Task: estimate the PET-MAD-S 1.6 (machine-learned potential) result for trigonal CsCdBiBr6 in No. 163.
Answer: c44 5.92 GPa, Poisson's ratio (Voigt–Reuss–Hill average) 0.353, v_L (polycrystal) 2.262 km s⁻¹, polycrystalline transverse sound velocity 1.077 km s⁻¹ and Debye temperature from elastic wave velocities 104.0 K

Q: What does r2SCAN meta-GGA give for cubic Mn3Sn in No. 221 (remark: not the ground state)?
A: The Debye temperature from elastic wave velocities is 315.5 K.

Task: estimate the OFR2 result for tetragonal AuAlTi2O6 in No. 123 (at p = 9 GPa) (remark: doubtful: the average over energy may be far from the value at the Fermi level itself, and can even change the other way).
Answer: density of states within about 0.2 eV of the Fermi energy 0.206 states/eV per atom

Task: estimate the vdW-DF-cx result for cubic SnTe (+0.5% [111] uniaxial strain).
Answer: E(ε) − E(0) 0.095 meV per atom and uniaxial stress σ (positive in tension) 0.186 GPa

Task: estimate the B3PW91 result for monoclinic ZnCdTaN3 in No. 8.
Answer: calculated minimum direct band gap 3.344 eV and median optical transition energy 7.549 eV

Q: What does SG4 give for rutile SnO2?
A: The Hill shear modulus is 87.45 GPa, the Hill-averaged Young's modulus is 227.3 GPa, the energy relative to the Pbca phase is -55.34 meV per atom, the Poisson's ratio (Voigt–Reuss–Hill average) is 0.300 and the v_L (polycrystal) is 6.691 km s⁻¹.
Measurements on SnO2 (P42/mnm) find a shear modulus of 101.8 GPa (single crystal, average of measured elastic constants), a Young's modulus of 263 GPa (298 K), a Poisson's ratio of 0.29 (single crystal, Voigt-Reuss-Hill average of ultrasonic elastic constants) and a longitudinal speed of sound of 7.062 km/s (rutile, 298 K, Hill average from single-crystal constants, ultrasonic pulse).

Task: estimate the r2SCAN meta-GGA result for hexagonal Cs4RbKSb2 in No. 189.
Answer: electron band mass 0.20 m_0

Task: estimate the mTASK result for tetragonal ZnTe in No. 136.
Answer: calculated minimum direct band gap 2.702 eV
Experimentally, ZnTe (sphalerite, F-43m) has a band gap of 2.25 eV (at Γ).

Q: What does HSE12 give for Ca5MgTe5S in Cm (+1.5% biaxial strain in the (100) plane)?
A: The calculated energy gap is 2.64 eV.

Q: What does GGA-PBEsol give for trigonal CsGeSbI6 in No. 149?
A: The wavenumber of the lowest-lying optical phonon at the Brillouin zone centre (negative if imaginary) is 16.25 cm⁻¹, the average electronic part of the relative permittivity is 4.870 and the static refractive index n(0) averaged over directions is 2.207.

Q: What does MS2 give for trigonal CuGaOSe in No. 156 (remark: doubtful: it includes the strain energy of another functional's geometry)?
A: The ΔE_f is -0.57 eV atom⁻¹.

Q: What does MEAM (force field) give for orthorhombic Mn2FeCo4Ni5 in No. 25 ((001) biaxial strain, ε = -1.5%)?
A: The atomic volume is 11.1 Å³/atom.

Q: What does r2SCAN meta-GGA give for orthorhombic MnFe2CoNi in No. 42 (+1% [010] uniaxial strain)?
A: The magnetization M is 1.75 μB per atom.

Task: estimate the GGA-PBEsol result for fluorite-type PtSn2 in Fm-3m (-1.5% biaxial strain in the (111) plane).
Answer: density of states within about 0.2 eV of the Fermi energy 0.350 states/eV per atom, mean Fermi speed 8.496 10⁵ m/s, E(ε) − E(0) 3.791 meV per atom and average in-plane stress (tensile positive) -1.722 GPa

Task: estimate the AM05 result for BaAgAlF6 in P312 (at 3 GPa) (remark: doubtful).
Answer: hole effective mass m_h* harmonically averaged over directions 6.957 m_0

Task: estimate the HSE06 hybrid DFT result for FrRb2VTe4 in I-42m.
Answer: calculated minimum direct band gap 1.567 eV and hole effective mass m_h* harmonically averaged over directions 0.891 m_0

Q: What does DFT-LDA give for fluorite-type AuGa2?
A: The density of states within about 0.2 eV of the Fermi energy is 0.313 states/eV per atom and the mean Fermi speed is 11.15 10⁵ m/s.

Task: estimate the MS1 result for trigonal CsInCdCl6 in No. 149 (using the CsGaCdCl6 cell parameters).
Answer: calculated energy gap 4.38 eV

Task: estimate the SevenNet-l3i5 (machine-learned potential) result for CdS in P63mc (started as P63mc).
Answer: atomic volume 26.2 Å³/atom
As measured, CdS (F-43m) has a volume of 24.81 Å³/atom (diffraction).

Task: estimate the DFT-LDA result for orthorhombic MoPt in No. 51.
Answer: density of states within about 0.2 eV of the Fermi energy 0.742 states/eV per atom and mean Fermi speed 3.650 10⁵ m/s

Task: estimate the GGA-PBEsol result for monoclinic CoCu5 in No. 10.
Answer: ΔE_f 0.08 eV atom⁻¹

Task: estimate the GGA-PBEsol result for cubic Fe5Al3 in No. 229 ((001) biaxial strain, ε = +2%).
Answer: density of states within about 0.2 eV of the Fermi energy 1.035 states/eV per atom, spin polarization near the Fermi level -41.47 %, maximum site-projected spin moment 2.163 Bohr magnetons, magneto-crystalline anisotropy energy per atom (positive values indicate an easy axis) 0.017 meV per atom, MAE density (easy axis if positive) 0.236 MJ/m³ and local orbital moment on the most magnetic species 0.034 Bohr magnetons

Task: estimate the r2SCAN meta-GGA result for Pb4Ga4GeS12 in P-421c (+1.2% biaxial strain in the (001) plane).
Answer: atomic volume 24.5 Å³/atom
In experiments on unstrained Pb4Ga4GeS12 (P-421c), the volume is 23.43 Å³/atom (293 K, diffraction).

Q: What does DFT-LDA give for orthorhombic Y5ScIr3Pd3 in No. 44 (remark: doubtful: it includes the strain energy of another functional's geometry)?
A: The ΔE_f is -0.89 eV atom⁻¹.